Ni₃Sb₄Zr₃ (I4̄3d, cubic), 300 K / r2SCAN meta-GGA / frequency below which phonons contribute 50% of κL 57 1/cm / frequency below which phonons contribute 90% of κL 127 1/cm
CNTi₆ (P3̄1c, trigonal) / r2SCAN meta-GGA / single-axis rms displacement u_rms (Ti, 298 K) 0.073 Å / single-axis rms displacement u_rms (C, 298 K) 0.076 Å / single-axis rms displacement u_rms (N, 298 K) 0.073 Å
Ca₂O₁₆Ti₇ (R3̄, rhombohedral), electrons as charge carriers / r2SCAN + spin-orbit coupling (remark: The electrons are so heavy that they may hop rather than move in bands, which the calculation assumes) / thermoelectric power (TEP) at 600 K with doping of 1e+18 per cubic centimetre -857 μV K⁻¹ / thermoelectric power (TEP) at 600 K with doping of 1e+19 per cubic centimetre -659 μV K⁻¹ / thermoelectric power (TEP) at 600 K with doping of 1e+20 per cubic centimetre -460 μV K⁻¹ / thermoelectric power (TEP) at 600 K with doping of 1e+21 per cubic centimetre -261 μV K⁻¹
calcium pyroantimonate (Ca₂Sb₂O₇) (Fd3̄m, cubic) / r2SCAN meta-GGA / first moment of the normalized calcium partial phonon density of states 214 1/cm / first moment of the normalized antimony partial phonon density of states 249 1/cm / first moment of the normalized oxygen partial phonon density of states 453 1/cm
manganese uranate (MnUO₄) (Imma, orthorhombic) / r2SCAN+U / ω_max 754 1/cm / highest zone-center longitudinal optical phonon frequency 754 1/cm / average phonon frequency 307 1/cm / ΘD from the first moment of the phonon DOS 590 K / largest phonon DOS gap 0 1/cm / zero-point energy 57.2 meV/atom
Y4C7 (P21/c) / r2SCAN meta-GGA / axial strain εa (%) at a volume strain of 1% 0.39 / percent change in lattice parameter b per 1% change in volume 0.23 / relative change in cell parameter c (%) for a relative volume change of 1% 0.39
Ge₂Th₃ (P4/mbm, tetragonal) / r2SCAN meta-GGA / ω_max 172 1/cm / average phonon frequency 111 1/cm / ΘD from the first moment of the phonon DOS 212 K / largest phonon DOS gap 34 1/cm / zero-point energy 20.6 meV/atom / cv at 298 K 0.144 J/(g K)
BaGe₂La₂S₈ (Cc, monoclinic) / r2SCAN meta-GGA (remark: signs depend on the cell's orientation) / second-order non-linear optical coefficient d11 -7.80 pm/V / second-order non-linear optical coefficient d12 -2.38 pm/V / second-order non-linear optical coefficient d31 2.06 pm/V / second-order non-linear optical coefficient d33 1.57 pm/V / second-order non-linear optical coefficient d32 -0.90 pm/V / second-order non-linear optical coefficient d13 -0.50 pm/V
Cu₄FeGe₂S₇ (C2, monoclinic) / r2SCAN and PBEsol+U (remark: signs depend on the cell's orientation) / piezoelectric constant d34 0.7 pC/N / piezoelectric constant d36 0.6 pC/N
K2LiAlP2 (Ibam) / r2SCAN meta-GGA / low-frequency dielectric constant 9.7
vanadium arsenide (VAs) (Cmcm, orthorhombic) / r2SCAN meta-GGA / first moment of the normalized vanadium partial phonon density of states 221 1/cm / first moment of the normalized arsenic partial phonon density of states 190 1/cm
X1-yttrium orthosilicate / r2SCAN meta-GGA / first moment of the normalized yttrium partial phonon density of states 188 1/cm / first moment of the normalized silicon partial phonon density of states 594 1/cm / first moment of the normalized oxygen partial phonon density of states 464 1/cm
AlBiS₅Sr₂ (Cmc2₁, orthorhombic) / r2SCAN meta-GGA / ω_max 500 1/cm / highest zone-center longitudinal optical phonon frequency 500 1/cm / average phonon frequency 188 1/cm / ΘD from the first moment of the phonon DOS 361 K / largest phonon DOS gap 26 1/cm / zero-point energy 35.0 meV/atom
3R-indium monoselenide, electrons as charge carriers / r2SCAN + spin-orbit coupling / max. power factor/τ (Seebeck magnitude ≥ 100 μV/K, T = 600 K) 3.8 ×10¹⁰ W/(m K² s) / max. power factor/τ (Seebeck magnitude ≥ 100 μV/K, T = 900 K) 7.9 ×10¹⁰ W/(m K² s)
Zn3(BO3)2 (P-1) / r2SCAN meta-GGA / ν of the strongest IR band 1247 1/cm / intensity of the strongest IR band 2124 km/mol / total IR intensity 7475 km/mol / ωLO,max 1397 1/cm
Cu₃RbS₂ (C2/m, monoclinic) / r2SCAN meta-GGA / ωLO,max 315 1/cm
O₆RuSbSc (P4₂nm, tetragonal), 300 K / r2SCAN meta-GGA / κph 23 W m-1 K-1 / lattice thermal conductivity without isotope scattering 23 W m-1 K-1 / κ_lat (grain size 100 nm) 12 W m-1 K-1 / lattice thermal diffusivity (D_lat) 8.6 mm²/s / CV 2.66 MJ/(m³ K) / heat-capacity-weighted anharmonic linewidth (% of frequency) 0.89
14H-SiC (P3m1), at 600 K / r2SCAN meta-GGA / κph 130 W m-1 K-1 / lattice thermal conductivity without isotope scattering 130 W m-1 K-1 / κ_lat (grain size 100 nm) 59 W m-1 K-1 / lattice thermal diffusivity (D_lat) 38 mm²/s / CV 3.33 MJ/(m³ K) / heat-capacity-weighted anharmonic linewidth (% of frequency) 0.38
AlIn₂S₆Y (C2/c, monoclinic) / r2SCAN+rVV10 / single-axis rms displacement u_rms (Y, 0 K) 0.046 Å / single-axis rms displacement u_rms (In, 0 K) 0.043 Å / single-axis rms displacement u_rms (Al, 0 K) 0.053 Å / single-axis rms displacement u_rms (S, 0 K) 0.054 Å
beryllium telluride (BeTe) (R3̄m, rhombohedral), 600 K / r2SCAN+rVV10 / frequency at 50% cumulative lattice thermal conductivity for 100 nm grains 69 1/cm / frequency at 90% cumulative lattice thermal conductivity for 100 nm grains 107 1/cm
Sc2Zr5O13 (R3) / r2SCAN meta-GGA / maximum thickness-shear electromechanical coupling coefficient k² 0.2 % / maximum e31,f 0.24 C/m² / maximum piezoelectric energy-harvesting figure of merit (FOM) 0.21 GPa
calcium thioaluminate (CaAl₂S₄) (Fddd, orthorhombic), 600 K / r2SCAN meta-GGA / frequency below which phonons contribute 50% of κL 52 1/cm / frequency below which phonons contribute 90% of κL 229 1/cm
BaCuO₈S₂ (P1̄, triclinic) / r2SCAN and HSE06 / electronic contribution to the dielectric constant 2.83 / vibrational part of the static dielectric constant 5.00 / refr. index 1.68 / birefringence 0.087 / R (below Eg) 0.065 / electronic polarizability αe 13.8 Å³ per formula unit
Nb10Si6C (P-31m) / r2SCAN meta-GGA / vibrational free energy F_vib at T = 50 K 49 meV/atom / vibrational free energy F_vib at T = 100 K 47 meV/atom / vibrational free energy F_vib at T = 200 K 36 meV/atom / vibrational free energy F_vib at T = 298 K 16 meV/atom / vibrational free energy F_vib at T = 600 K -86 meV/atom / vibrational free energy F_vib at T = 1000 K -278 meV/atom
In₂SSe₂ (C2/m, monoclinic), electrons as charge carriers / r2SCAN + spin-orbit coupling / thermoelectric power (TEP) at 900 K with doping of 1e+18 per cubic centimetre -544 μV K⁻¹ / thermoelectric power (TEP) at 900 K with doping of 1e+19 per cubic centimetre -356 μV K⁻¹ / thermoelectric power (TEP) at 900 K with doping of 1e+20 per cubic centimetre -214 μV K⁻¹ / thermoelectric power (TEP) at 900 K with doping of 1e+21 per cubic centimetre -104 μV K⁻¹
MgO₉V₃ (C2/c, monoclinic) / r2SCAN meta-GGA / closest V–O contact distance 1.63 Å / closest Mg–O contact distance 2.05 Å
lithium orthovanadate (Li₃VO₄) (Pmn2₁, orthorhombic) / r2SCAN meta-GGA / closest V–O contact distance 1.71 Å / closest Li–O contact distance 1.94 Å
ZnPdO3 (R-3), at 300 K / r2SCAN meta-GGA / a-axis κph within one 100 nm crystallite 7.6 W m-1 K-1 / κL along b in a single 100 nm grain 7.6 W m-1 K-1 / κL along c in a single 100 nm grain 4.6 W m-1 K-1
samarium chromate(V) (SmCrO₄) (I4₁22, tetragonal) / r2SCAN+U and HSE06 / ν of the strongest IR band 747 1/cm / intensity of the strongest IR band 2123 km/mol / total IR intensity 5849 km/mol / ωLO,max 943 1/cm
Ba5Ta2O9(O2) (C2/c) / HSE06 hybrid DFT / electronic contribution to the dielectric constant 3.72 / refr. index 1.93 / birefringence 0.036 / R (below Eg) 0.101 / electronic polarizability αe 33.2 Å³ per formula unit
BeS₂Zn (Pmn2₁, orthorhombic), electrons as charge carriers / HSE06 + spin-orbit coupling / thermoelectric power (TEP) at 900 K with doping of 1e+18 per cubic centimetre -589 μV K⁻¹ / thermoelectric power (TEP) at 900 K with doping of 1e+19 per cubic centimetre -394 μV K⁻¹ / thermoelectric power (TEP) at 900 K with doping of 1e+20 per cubic centimetre -215 μV K⁻¹ / thermoelectric power (TEP) at 900 K with doping of 1e+21 per cubic centimetre -82 μV K⁻¹
delta′-strontium metasilicate (P2₁/c, monoclinic) / r2SCAN meta-GGA / average volume per atom 13.7 Å³/atom [measured: SrSiO3 (C2/c): volume = 14.87 Å³/atom (293 K, diffraction)]